DFT results

Heusler FeCo2In [Fm-3m]
functional: LDA
remark: doubtful
density of electronic states g(E) within roughly 0.2 eV on either side of the Fermi level: 0.407 states/eV per atom
spin polarisation of the electronic states near the Fermi level: -0.42 %

WS2 [P63/mmc], neutral S vacancy, 24-atom cell, S-rich
functional: PET-OMAD-S+D3(BJ) (machine-learned potential)
E_f: 3.71 eV

RhPtAl2 [P4/mmm], neutral Al-on-Pt antisite defect, under -2.25% of biaxial strain in the (001) plane, 32-atom cell, from the pure elements
functional: PBEsol
E_f: 1.60 eV

MoSeTe [R3m], ultrathin sheet, 3 layers
functional: HSE06@PBE
remark: doubtful
conduction band minimum below the vacuum level: 3.10 eV

HfSnO4(100) [Cmmm], 13.6 Å film
functional: PBEsol
conduction band minimum below the vacuum level: 6.03 eV

ordered W0.5Mo0.5S2 [Pmmn]
functional: HSEsol
calculated lowest direct band-gap energy E_dir: 2.033 eV
experimental value: W0.5Mo0.5S2 (alloy, P63/mmc): smallest direct gap = 1.86 eV (300 K, A exciton transition energy, exciton binding not added)

WTiGe2 [Pmm2], Ga substituting for Ge (next to 6 Ge, 2 Ti and 4 W), 25% Ga
functional: optB86b-vdW
density of electronic states g(E) within roughly 0.4 eV on either side of the Fermi level: 0.530 states/eV per atom

manganese bismuth(10-10) [P6_3/mmc], 7.3 Å film
functional: PBEsol
γ_surf: 0.82 J/m^2

In2GaP3 [P3m1], Pb substituting for Ga (site 1 of 2), 1 in 6
functional: HSE06
remark: doubtful
total spin magnetic moment of the cell: 0.500 Bohr magnetons
maximum local spin moment: 0.059 Bohr magnetons

silica [P2_12_12_1]
functional: PBEsol
unit cell dimension a: 7.035 Å
b: 7.134 Å
lattice constant c: 7.134 Å
experimental value: a = 7.09, b = 7.22, c = 7.3 Å (diffraction, on the paper's own axes)

SnPtS4 [P2/m], ultrathin sheet, 1 layer
functional: PBE0@PBE
valence band maximum below the vacuum level: 7.08 eV

ordered Mg0.5Zn0.5O(10-10) [R-3m], 3.5 Å film
functional: LDA
calculated electronic band gap: 1.38 eV
experimental value: Mg0.5Zn0.5O (alloy): band gap = 4.5 eV (film, metastable solid solution)